Calculated properties

Q: What does MACE-MPA-0 (machine-learned potential) give for a neutral Fe-on-Si antisite (Fe_Si) (3-fold site) in FeLaSi2 (P21/m) (32-atom cell, chemical potentials of the pure elements)?
A: The defect formation enthalpy ΔH_f is 2.0 eV.

Q: What does PBEsol give for Li replacing Zn (Li_Zn) in ZnCu2Au (P4/mmm) (1/8 substitution)?
A: The average DOS within approximately ±0.4 eV of the Fermi level is 0.299 states/eV per atom.

Q: What does r²SCAN give for a neutral P vacancy defect (Vac_P) (9-fold site) in ordered Cs1.5Rb0.5AgP (Pm) (32-atom cell, chemical potentials of the pure elements) (remark: doubtful)?
A: The defect formation enthalpy ΔH_f is 3.1 eV.

Q: What does HSEsol give for Mo replacing Cr (Mo_Cr) in Cr2CaB6 (Immm) (1/6 substitution)?
A: The average DOS within approximately ±0.4 eV of the Fermi level is 0.309 states/eV per atom.

Q: What does LDA give for Sn replacing S (Sn_S) (site 8 of 8) in ZnS (P3m1) (1/24 substitution) (remark: doubtful: it includes the strain energy of another functional's geometry)?
A: The substitutional energy is 4.7 eV.

Q: What does r2SCAN+rVV10 give for a neutral Cr vacancy in Sc2MoCr (P4mm) (32-atom cell, from the pure elements)?
A: The defect formation enthalpy ΔH_f is 1.4 eV.

Task: estimate the HSEsol result for a 2D form of BiSc2SbTe6 (Cm) (1 ML) (remark: doubtful).
Answer: valence band maximum below the vacuum level 5.6 eV

Task: estimate the MS-PBEl result for Pt5Cr (Cmmm).
Answer: average DOS within approximately ±0.2 eV of the Fermi level 1.213 states/eV per atom, degree of spin polarisation around E_F 32.59 % and largest local magnetic moment (spin contribution) 2.858 μ_B

Task: estimate the HSE06 result for AlW5Ta6 (001) (Immm) (t_film = 20.5 Å) (remark: doubtful: it includes the strain energy of another functional's geometry).
Answer: surface energy 3.3 J/m^2

Q: What does PBEsol give for SnGaTi2Ge2 (P1)?
A: The average DOS within approximately ±0.4 eV of the Fermi level is 0.383 states/eV per atom and the mixing enthalpy with respect to Amm2 Ti2GaGe3 and Amm2 Ti2GaSn3 is 38.82 meV/atom.

Task: estimate the HISS result for hexagonal LaH3O3 (0001) (t_film = 9.5 Å).
Answer: computed smallest direct gap 6.231 eV

Task: estimate the PBEsol+DMFT result for Ni2Pt3Co2Fe (P4mm).
Answer: maximum long-time d-shell magnetic moment in the paramagnetic phase 2.437 μ_B and max. d-shell μ_inst 2.699 μ_B

Task: estimate the SevenNet-0 (machine-learned potential) result for MoW3 (Fm-3m).
Answer: enthalpy of mixing ΔH_mix with respect to pure Im-3m molybdenum and Im-3m tungsten -25.15 meV/atom

Q: What does PET-OMat-S (machine-learned potential) give for GaCd2CuTe4 (I-42m)?
A: The enthalpy of formation is -0.4 eV atom⁻¹.

Task: estimate the r²SCAN result for Ni2YbP2 (I4/mmm).
Answer: mean atomic volume 14 Å³ per atom

Task: estimate the HSE06 result for ordered Hf0.8Ti0.2N (100) (I4/m) (t_film = 10.6 Å) (remark: doubtful: it includes the strain energy of another functional's geometry).
Answer: surface energy 2.1 J/m^2

Q: What does PBEsol give for InBaSb (001) (Pnma) (t_film = 9.9 Å)?
A: The surface energy is 0.5 J/m^2.

Task: estimate the HSE12 result for the (11-20) surface of Rh3Cu (P-6m2) (6.7 Å film).
Answer: computed bandgap 0.0 eV

Task: estimate the HISS result for V2HfO6 (110) (C2/m) (t_film = 6.5 Å).
Answer: electron affinity 3.9 eV

Task: estimate the PBEsol result for CuMgAs (P3m1).
Answer: compression modulus 63 GPa

Task: estimate the r²SCAN result for La6As2SbBiP2 (C2/m).
Answer: average DOS within approximately ±0.4 eV of the Fermi level 0.107 states/eV per atom and mixing enthalpy with respect to C2/m La6As2SbBi3 and C2/m La6As2SbP3 37.22 meV/atom

Q: What does LDA give for a neutral H self-interstitial (H_i) in Cs2SiH6 (Fm-3m) (36-atom cell, chemical potentials of the pure elements) (remark: doubtful: it includes the strain energy of another functional's geometry)?
A: The defect formation enthalpy ΔH_f is 1.1 eV.

Task: estimate the PBEsol result for neutral interstitial H (H_i) in ScGe2TaO8 (I-4m2) (24-atom cell, chemical potentials of the pure elements).
Answer: defect formation enthalpy ΔH_f 1.6 eV

Task: estimate the HSE06 result for Au substituting for Sn in ilmenite-type ZnSnO3 (R-3) (1 in 8).
Answer: computed maximum gap around the Fermi energy 2.021 eV, computed E_LUMO − E_HOMO 2.021 eV, net spin magnetic moment per cell 1 μ_B and largest local magnetic moment (spin contribution) 0.364 μ_B
Experiment gives undoped ZnSnO3 (R-3) an optical gap of 3.7 eV (at an unstated temperature, by optical absorption).

Task: estimate the r²SCAN result for Fe5O8 (100) (C2/m) (t_film = 14.3 Å).
Answer: net spin moment 1.4 μB per atom

Q: What does r2SCAN+D3(BJ) give for a neutral Sc vacancy defect (Vac_Sc) (site 2 of 3) in Cu2Sc6O (P21/c) (36-atom cell, chemical potentials of the pure elements)?
A: The defect formation enthalpy ΔH_f is 2.4 eV.

Q: What does HSE06 give for HfIrNi2Ge2 (P4mm)?
A: The average DOS within approximately ±0.4 eV of the Fermi level is 0.474 states/eV per atom.

Task: estimate the HSE06 result for NiMoNb4 (P4/mmm).
Answer: computed bandgap 0.0 eV

Task: estimate the BEEF-vdW result for the (101) surface of Ba3Ni2O6 (I4/mmm) (11.4 Å film).
Answer: work function Φ 4.5 eV

Task: estimate the PET-OMat-S (machine-learned potential) result for Sn (Cmcm).
Answer: mean atomic volume 40 Å³ per atom
In the lab, Sn (I41/amd) shows a volume of 27.06 Å³/atom (298 K, diffraction).

Q: What does PBEsol give for C substituting for N (site 3 of 5) in Ga7AlN5As3 (P1) (1 in 10) (remark: doubtful: it relaxed to a cell whose proportions differ from the given one's by over 8%)?
A: The substitutional energy is 1.1 eV.

Q: What does HISS give for PdRhScMg (110) (F-43m) (t_film = 8.9 Å)?
A: The work function Φ is 4.0 eV.